Computed values

According to HSE, platinum indium germanide (Pt5InGe) [P4/mmm, no. 123] (biaxial ε∥ = +0.75%, (001) plane) has a volume per atom of 16 A^3/atom.
At the GGA-PBEsol level, SnSi4O9 [C2, no. 5] shows a volume per atom of 11 A^3/atom.
At the r2SCAN-L level, CdHg2S2Se [R3m] shows a volume per atom of 28 A^3/atom.
According to SevenNet-l3i5 (machine-learned potential), Hf2OBr5 [I4/mmm, no. 139] has a volume per atom of 33 A^3/atom.
According to rev-vdW-DF2, α-SnO has a volume per atom of 18 A^3/atom. Experiment gives SnO (P4/nmm) a volume of 17.48 Å³/atom (diffraction).
At the CHGNet 0.3.0 (machine-learned potential) level, β-PbO2 [P42/mnm] shows a volume per atom of 15 A^3/atom. In the lab, it shows a volume of 13.88 Å³/atom (diffraction).
At the r2SCAN+SOC level, intermetallic Ti4Ga3Al [Pmm2, no. 25] shows a volume per atom of 16 A^3/atom.
At the PET-MAD-S 1.6 (machine-learned potential) level, Sc6As4TeS [C2/m, no. 12] (+2% strain applied along the [001] axis) shows a volume per atom of 21 A^3/atom.
According to GGA-PBEsol, MgMoN2 [P-6m2] has a volume per atom of 10 A^3/atom. Experimentally, MgMoN2 (P63/mmc) has a volume of 9.68 Å³/atom (298 K, diffraction).
According to MACE-MPA-0 (machine-learned potential), intermetallic MoWAl6 [C2/m, no. 12] (remark: doubtful: it relaxed to a cell whose proportions differ from the given one's by over 8%) has a volume per atom of 14 A^3/atom.
According to SCAN+rVV10, cesium actinium selenide (CsAcSe2) [P63/mmc, no. 194] has a volume per atom of 38 A^3/atom.
According to GGA-PBEsol, intermetallic Nb4V2Mo3 [P-3m1, no. 164] (biaxial ε∥ = +1%, (0001) plane) has a volume per atom of 16 A^3/atom.